compound	space group	system	theory	result	experimental value
Hf5Zn	P4/mmm	-	PBEsol	lowest zone-center optical phonon frequency (negative if imaginary) 57.31 cm^-1	-
beta-tellurium dioxide	-	ε_biax = -1.5% in the (001) plane	rev-vdW-DF2	computed lowest direct bandgap 2.019 eV	unstrained TeO2 (Pbca): optical gap = 3.7 eV (optical absorption)